formula, symmetry, measured, functional, remark, volume [A^3/atom]
orthorhombic AuAsSe, #29, -, r2SCAN+D3(BJ), -, 23.1
orthorhombic NbW₂Mo₄, #69, -, r2SCAN, -, 16.0
RbK2P, Fm-3m, -, HSE06, -, 32.4
In3Al2P5, C2/m, -, r2SCAN, -, 18.9
CaLaY2In8, R3m, -, MACE-MPA-0 (machine-learned potential), -, 26.4
monoclinic MgMnBi₂S₄Br₂, #12, -, HSE06, not the ground state, 24.1
monoclinic ordered Hf₀.₂₅Zr₀.₇₅Se₃, #8, -, rVV10, -, 24.7
monoclinic YSc₃Al₄O₁₂, #6, -, PBEsol, -, 9.5
hexagonal TiNbSi, #189, -, r2SCAN+D3(BJ), -, 15.6
tetragonal ordered Ca₂Ir₂GaSi₀.₅Ge₀.₅, #107, -, PBEsol, -, 20.1
tetragonal IrIn₂, #140, -, PET-MAD-S 1.6 (machine-learned potential), -, 20.0
NbNiSi, P4/nmm, -, r2SCAN+rVV10, -, 13.4
ScPt2Ge, Cmcm, -, MS1, -, 16.4
tetragonal MnFe₄Al₃, #123, -, PET-OMat-S (machine-learned potential), -, 11.6
NbSe2Cl2, P-1, volume 23.68 Å³/atom (diffraction), rev-vdW-DF2, -, 23.5
orthorhombic La₂Rh₅B₄, #69, volume 14.17 Å³/atom (diffraction), PET-OMAD-S (machine-learned potential), -, 13.9
monoclinic ZrTaSnSe₆, #8, -, rVV10, -, 25.8
tetragonal BaAg₂BiAs, #129, -, MACE-MPA-0 (machine-learned potential), -, 26.9
Ga8P4AsNSb2, Cm, -, PET-OMat-S (machine-learned potential), -, 21.9
trigonal RbLiSnF₆, #149, -, SevenNet-l3i5 (machine-learned potential), -, 17.6
VNi5P, P4/mmm, -, MACE-MPA-0 (machine-learned potential), -, 11.6
tetragonal Ba₂TiSnO₆, #123, -, PBEsol+U, -, 13.4
monoclinic ordered K₂.₅Rb₀.₅AuBr₂, #5, -, MACE-MPA-0 (machine-learned potential), -, 38.5
cubic ScNi₂Sb, #225, -, PBEsol, -, 14.7
monoclinic MoVS₄, #8, -, r2SCAN+D3(BJ), -, 17.3
trigonal RbScGeCl₆, #149, -, PET-OMat-S+D3(BJ) (machine-learned potential), -, 30.5
cubic ordered TiMnCoSn₀.₂₅Ge₀.₇₅, #215, -, r2SCAN, -, 12.4
monoclinic ordered InSbSe₁.₅Te₁.₅, #12, -, rVV10, -, 30.3
Sc8ZnCuSe2S4, C2/m, -, r2SCAN, -, 18.9
ZrOHBr, R3m, -, SevenNet-l3i5+D3(BJ) (machine-learned potential), doubtful: it relaxed to a cell whose proportions differ from the given one's by over 8%, 14.6
YNi3Si2, P6/mmm, -, r2SCAN-L, -, 13.8
trigonal ordered Sr₀.₂₅Ca₀.₇₅Cu, #156, -, SevenNet-l3i5 (machine-learned potential), -, 28.4